Simulation summary

[r2SCAN] NbRhSb (F-43m): degree of spin polarisation around EF = 75.78 %, largest local magnetic moment (spin contribution) = 0.773 Bohr magnetons
[BEEF-vdW] Co4 Fe6 Ni1 Pt1 (Amm2, orthorhombic), Ir incorporated on the Co sublattice (next to 5 Co, 8 Fe and 1 Ni), site fraction 1/12: DOS within ~0.4 eV of EF = 0.920 states/eV per atom, degree of spin polarisation around EF = -61.21 %, largest local magnetic moment (spin contribution) = 2.730 Bohr magnetons
[PBEsol] TiMnO4 (I-4m2): net magnetic moment μ = 0.50 μ_B/atom
[PET-OMAD-S (machine-learned potential)] MgAg2TeSe4 (Imma), neutral Mg vacancy, 32-atom cell, from the pure elements: defect formation energy = 3.02 eV
[PBEsol] Sr3InO (Pm-3m), Sn substituting for In, 1 in 7: ΔE_sub = -1.16 eV
[r2SCAN] Ir1 Li2 Si3 (P6₃/mmc, hexagonal), (10-10) surface plane, t_film = 8.6 Å: mean nearest-neighbour distance = 2.504 Å, z_max − z_min of the slab's atomic positions = 7.273 Å, shortest interatomic distance d_min = 2.346 Å
[r²SCAN+rVV10] Au3 Mn1 Ti4 (P4/mmm, tetragonal): E_f = -0.40 eV per atom
[PBEsol] tetragonal zinc phosphide, Bi incorporated on the Zn sublattice (site 3 of 3), site fraction 1/24: calculated E_LUMO − E_HOMO = 0.000 eV
[r2SCAN] Sr2MgIn2 (P4/mbm), Zn substituting for In, 1 in 12 (remark: doubtful): DOS within ~0.4 eV of EF = 0.745 states/eV per atom
[PET-OMAD-S (machine-learned potential)] Au1 In4 Ni1 (P4/mmm, tetragonal), neutral In-on-Au antisite, 24-atom supercell, referenced to the pure elements: defect formation energy = 1.13 eV
[r²SCAN+rVV10] ScNi2Sb (P63/mmc), (10-10) surface, 3.6 Å film: surface energy per unit area = 2.15 J m-2
[HISS+SOC] As3 Ga1 In3 Sb1 (Pm, monoclinic) (remark: doubtful: the cell and its end members may not have kept one structure): formation energy referenced to the Amm2 phases of In₃GaAs₄ and In₃GaSb₄ = 28.41 meV per atom
[r2SCAN] Heusler ScNi₂Ga, (110) surface plane, t_film = 6.3 Å: mean nearest-neighbour distance = 2.491 Å, z_max − z_min of the slab's atomic positions = 4.514 Å, shortest interatomic distance d_min = 2.407 Å
[r²SCAN+D3(BJ)-ATM] Ga1 In1 La2 (Fm-3m, cubic), (110) surface plane, t_film = 16.2 Å: DOS within ~0.2 eV of EF = 0.643 states/eV per atom
[r2SCAN] Mg1 S5 Se1 Zn5 (R3m, rhombohedral), P incorporated on the S sublattice (site 4 of 5), site fraction 1/20 (remark: doubtful: the moment doesn't fit the electron count, so bands are partly filled on this k-mesh): net spin magnetic moment per cell = 0.780 Bohr magnetons, largest local magnetic moment (spin contribution) = 0.344 Bohr magnetons
[r2SCAN] Au5 Sc1 (P-62m, hexagonal), Ga incorporated on the Au sublattice (next to 10 Au and 2 Sc), site fraction 1/30: DOS within ~0.4 eV of EF = 0.466 states/eV per atom
[HISS] Al1 Ga2 N1 P2 (I-4m2, tetragonal), (100) surface plane, t_film = 7.3 Å: E_vac − E_CBM = 3.92 eV
[EV93] Zr2Ni2P3 (P-1), Al substituting for Ni (site 1 of 2), 1 in 8: DOS within ~0.4 eV of EF = 0.413 states/eV per atom
[PBEsol] Au1 Sc1 Y2 (Imm2, orthorhombic), (100) surface plane, t_film = 3.6 Å: E_vac − EF = 3.03 eV
[LDA] orthorhombic chromium monoboride, (100) surface plane, t_film = 4.3 Å (remark: doubtful: it includes the strain energy of another functional's geometry): surface energy per unit area = 4.98 J m-2
[SCAN0] Al1 B1 Ba1 F2 O3 (P-62c, hexagonal), Cd incorporated on the Al sublattice, site fraction 1/6: calculated maximum gap around the Fermi energy = 6.425 eV, calculated E_LUMO − E_HOMO = 0.000 eV, net spin magnetic moment per cell = 1 Bohr magnetons, largest local magnetic moment (spin contribution) = 0.217 Bohr magnetons [observed: undoped Al1 B1 Ba1 F2 O3 (P-62c): optical gap = 7.52 eV (UV absorption edge)]
[OFR2] neptunium diboride (NpB₂) (P6/mmm, hexagonal): DOS within ~0.4 eV of EF = 0.843 states/eV per atom, largest local magnetic moment (spin contribution) = 1.886 Bohr magnetons
[r2SCAN] Mg1 Se4 Te2 Zn5 (P31m, trigonal): effective mass of electrons = 0.15 m₀
[r²SCAN+rVV10] Li2NiCuO4 (P2/m), neutral O vacancy (3-fold site), 32-atom cell (remark: doubtful): net spin magnetic moment per cell = 1.442 Bohr magnetons